DFT results

Compound	Symmetry	Case	Theory	Remark	Result	experiment
face-centered cubic cobalt	-	+1.5% [111] uniaxial strain	DFT (LDA)	-	net spin moment 1.50 μB/atom	unstrained Co (fcc, Fm-3m): saturation moment per atom 1.75 μB
Cr2Mo4ScO17	No. 164	-	PBE+U	-	formation energy from the elements -2.08 eV per atom	-
GeSi3O8	No. 10	under biaxial strain of +2% in the (001) plane, other dimensions fixed	GW (G0W0@PBE)	-	theoretical minimum direct band gap 5.362 eV	-
CuGaW2O8	P2	-3% uniaxial strain along [100]	DFT-PBE	-	V/N 11.0 Å^3/atom	-
double perovskite BiYBa2O6	-	-	PET-OMAD-S (machine-learned potential)	-	K0 122 GPa	-
Ga3Co	No. 136	uniaxial [001] strain of -1.5%, laterally clamped	DFT-PBE	doubtful: the average over energy may be far from the value at the Fermi level itself, and can even change the other way	D(E) averaged from about 0.4 eV below to about 0.4 eV above EF 0.369 states/eV per atom	-
GaInAsSb	No. 160	(0001) biaxial strain, ε = +1.2%	DFT-PBE	-	D(E) averaged from about 0.2 eV below to about 0.2 eV above EF 0.112 states/eV per atom; energy difference ΔE with respect to the unstrained lattice 2.247 meV per atom; mean in-plane stress (negative in compression) 1.001 GPa	-
Ga4In4SSe7	No. 156	(0001) biaxial strain, ε = -1.5%	r²SCAN+D3(BJ)	-	out-of-plane strain ε⊥ for the (0001) orientation 0.902 %	-
yttrium orthovanadate	No. 141	-	MACE-MPA-0 (machine-learned potential)	-	V/N 13.9 Å^3/atom	volume 13.28 Å³/atom (diffraction)
CrWTaC	No. 164	P-3m1 chemical order, 17% hetero-pairs	DFT-PBE	-	formation energy from the elements 0.02 eV per atom	-
zirconium diselenide	-	atomically thin sheet	HSEsol	-	theoretical minimum direct band gap 1.821 eV	-
wurtzite CdS	P63mc	+2.4% biaxial strain in the (11-20) plane, other dimensions held	rSCAN	-	reciprocal of the direction-averaged inverse hole effective mass 0.381 m0	unstrained CdS (P63mc): hole mass 0.8 m_e (300 K)
MoWSe4	No. 187	(0001) biaxial strain, ε = +1%	PBE+D3(BJ)	doubtful	mean high-frequency relative permittivity 13.81; long-wavelength index of refraction (isotropic average) 3.716	-
zinc-blende silicon carbide	-	under biaxial strain of -3% in the (001) plane, other dimensions fixed	PBE+D3	-	energy difference ΔE with respect to the unstrained lattice 32.88 meV per atom; mean in-plane stress (negative in compression) -17.66 GPa	-
Al2TlKF8	No. 65	-	revPBE	-	CBM effective mass 0.77 m0	-
TaHfSSe3	-	atomically thin sheet	DFT-PBEsol	-	lattice constant a 3.528 angstrom; lattice parameter b 6.132 angstrom; average nearest-neighbor distance 2.535 angstrom; geometric thickness (center to center of the outermost atoms) 3.264 angstrom; shortest center-to-vertex distance in the S coordination polyhedron 2.459 angstrom; d_max from S to its first coordination shell 2.507 angstrom	-
Ga2InAs3	No. 44	at 2 GPa	DFT-HSE06	-	theoretical band-gap energy 1.16 eV	-
Mo2S2SeTe	No. 156	-	PBE+D3(BJ)	-	lattice constant a 3.258 angstrom; cell length c 12.61 angstrom; mass per unit volume 6.625 g/cm³; average nearest-neighbor distance 2.499 angstrom	-
Ga2NbSc	No. 123	-	DFT-PBEsol	-	mass per unit volume 6.849 g/cm³; average nearest-neighbor distance 2.848 angstrom; lattice constant a 2.884 angstrom; cell length c 8.081 angstrom; ⟨d⟩ from the Ga site to its 12 NNs 2.875 angstrom	-
GaScN2	No. 156	lattice fixed to that of InGaN2	DFT-PBE	-	theoretical band-gap energy 1.88 eV	-
TiZrSi2	No. 26	under biaxial strain of +2.4% in the (001) plane, other dimensions fixed	DFT (LDA)	-	D(E) averaged from about 0.2 eV below to about 0.2 eV above EF 0.313 states/eV per atom	-
AlMo	No. 65	+3% [100] uniaxial strain	DFT-r2SCAN	doubtful	Fermi velocity averaged over the Fermi surface 6.346 10⁵ m/s; energy difference ΔE with respect to the unstrained lattice 8.039 meV per atom	-
Ga3Sc2YN6	No. 5	-	DFT-PBEsol	-	CBM effective mass 0.46 m0	-
Au4Ni12PtY6	No. 229	-	DFT-PBE	-	maximum site-projected spin moment 0.000 μB	-
Ga3PBiSb	No. 8	-	DFT (LDA)	-	theoretical band-gap energy 0.00 eV	-
iron(II) selenide	No. 67	-	rev-vdW-DF2	-	D(E) averaged from about 0.4 eV below to about 0.4 eV above EF 0.661 states/eV per atom; maximum site-projected spin moment 1.365 μB	-
CrFeB7C	No. 6	-	DFT (LDA)	-	theoretical band-gap energy 0.00 eV	-
lanthanum monogermanide	No. 62	-	DFT-PBE	-	D(E) averaged from about 0.2 eV below to about 0.2 eV above EF 0.855 states/eV per atom	-
CrBaSb2	No. 139	-	DFT-PBE	-	lattice constant a 4.408 angstrom; cell length c 25.07 angstrom; mass per unit volume 5.902 g/cm³; average nearest-neighbor distance 3.043 angstrom; shortest center-to-vertex distance in the Sb coordination polyhedron 2.748 angstrom; d_max from Sb to its first coordination shell 3.117 angstrom	-
Mo2WSi6	No. 21	-1.6% [001] uniaxial strain	DFT-r2SCAN	-	V/N 13.2 Å^3/atom	-
HfTi3Si4	Pmmm	-	DFT-PBE	-	V/N 15.4 Å^3/atom	-
AgW	No. 65	-	DFT (LDA)	-	D(E) averaged from about 0.2 eV below to about 0.2 eV above EF 0.628 states/eV per atom; Fermi velocity averaged over the Fermi surface 5.903 10⁵ m/s	-